Calculated properties

rock salt tantalum mononitride
functional: LAK
volume per atom: 10.9 Å3/atom
observed: TaN (P6/mmm): volume = 11.28 Å³/atom (diffraction)

ordered NiPdGe0.5Si1.5 in Pm
functional: GGA-PBEsol
formation energy per atom: -0.54 eV/atom